First-principles data

Experiment gives ZnS (F-43m) a formation enthalpy of -206 kJ/mol (sphalerite, 298 K). At the PBE+D3 level, cubic ZnS shows a formation energy from the elements of -0.90 eV/atom. At the HSE03 level, a two-dimensional structure of BiPSeTe2 shows a computed VBM–CBM gap of 0.91 eV. At the DFT-PBEsol level, HfSiC2 (Pmm2, no. 25) shows a crystallographic density D_x of 7.791 g cm⁻³, an average nearest-neighbor distance of 1.830 Å, a unit cell dimension a of 2.639 Å, a b-axis lattice constant of 3.046 Å, a cell parameter along the c axis of 6.114 Å and a mean bond length between the Hf site and its 2 nearest neighbours of 2.277 Å. At the DFT-PBEsol level, Ru3NiSi4 (Pm, no. 6) (biaxially strained by -2.4% in the (100) plane) shows a computed VBM–CBM gap of 0.00 eV. At the optB88-vdW level, NbMoSe3Te (P3m1) shows an average volume per atom of 23.4 A^3/atom. At the DFT (LDA) level, NiZnTe2 (R3m, no. 160) shows a formation energy from the elements of 0.12 eV/atom. At the DFT-PBEsol level, La2AgCuSi2 (P-6m2) (+1.6% uniaxial strain along [0001], other dimensions held) shows an average nearest-neighbor distance of 2.699 Å, a min. Si–1NN distance of 2.450 Å and a longest Si bond length in the first coordination shell of 2.450 Å. At the HSE06@PBE level, Ga2GeSiO7 (Cm, no. 8) (in the unit cell of In2GeSiO7) shows a computed VBM–CBM gap of 3.30 eV. At the DFT (LDA) level, ordered PbSn2S1.5Se1.5 (Pm, no. 6) (ε_[001] = -1%, uniaxial) shows a ΔE vs. the undeformed cell of 0.399 meV atom⁻¹ and a tension-positive uniaxial stress of -0.549 GPa. At the DFT (LDA) level, Co2Pd (P-3m1, no. 164) (biaxially strained by +1.5% in the (0001) plane) shows a net magnetization of 1.22 μ_B/atom. At the LAK level, Sr2AuN (Cmcm, no. 63) shows a computed VBM–CBM gap of 0.00 eV. According to DFT-r2SCAN, Ge3C2S2 (P3) (+1% biaxial strain in the (0001) plane) has an out-of-plane strain normal to (0001) of -0.066 %. According to DFT-r2SCAN, Cs3ZnBr5 (I4/mcm, no. 140) has an average volume per atom of 39.7 A^3/atom. At the MACE-MPA-0+D3(BJ) (machine-learned potential) level, AuInSe2 (P-4m2, no. 115) shows an average volume per atom of 27.6 A^3/atom. At the PW91 level, Mn2PCl (P3m1, no. 156) (FM state) shows a D(E) averaged from about 0.2 eV below to about 0.2 eV above E_F of 0.754 states/eV per atom, an average electron speed at the Fermi level of 1.763 10⁵ m/s, a near-E_F spin polarization of -48.51 % and a maximum site-projected spin moment of 3.818 μB. In experiments on MoTe2 (P63/mmc) at ambient pressure, the smallest direct gap is 1.03 eV (room-temperature photoluminescence). At the LDA (VWN) level, alpha-MoTe2 (under 1 GPa) shows a computed min. direct gap of 1.040 eV. According to DFT-PBE, Cd6S5Te (P3m1, no. 156) (remark: doubtful: it includes the strain energy of another functional's geometry) has a formation energy from the elements of -0.59 eV/atom. According to DFT-PBE, ScRh6C2Se2 (Pm, no. 6) (remark: doubtful: it includes the strain energy of another functional's geometry) has a formation energy from the elements of -0.14 eV/atom. At the DFT-PBEsol level, MgAuN (F-43m, no. 216) shows a formation energy from the elements of 0.30 eV/atom. At the DFT-PBE level, ScInGa2O6 (R3, no. 146) (under 12 GPa) (remark: doubtful) shows a directionally averaged hole effective mass (harmonic mean) of 2.857 m0. According to PET-OMat-S (machine-learned potential), AlB3N2P2 (P3m1, no. 156) (under 1 GPa) has an average volume per atom of 9.9 A^3/atom. At the PET-OMat-S (machine-learned potential) level, ordered Sn0.5Ge0.5Te (R-3m, no. 166) (biaxially strained by -0.8% in the (0001) plane) shows a ΔE vs. the undeformed cell of 0.233 meV atom⁻¹ and an avg. in-plane stress (+ = tension) of -0.267 GPa. According to DFT-PBE, In2GaAs3 (Cm) has a mean bond length between the As site and its 4 nearest neighbours of 2.618 Å. In experiments on TlI (Pm-3m), the volume is 36.99 Å³/atom (diffraction). According to CHGNet 0.3.0 (machine-learned potential), CsCl-type TlI has an average volume per atom of 38.3 A^3/atom.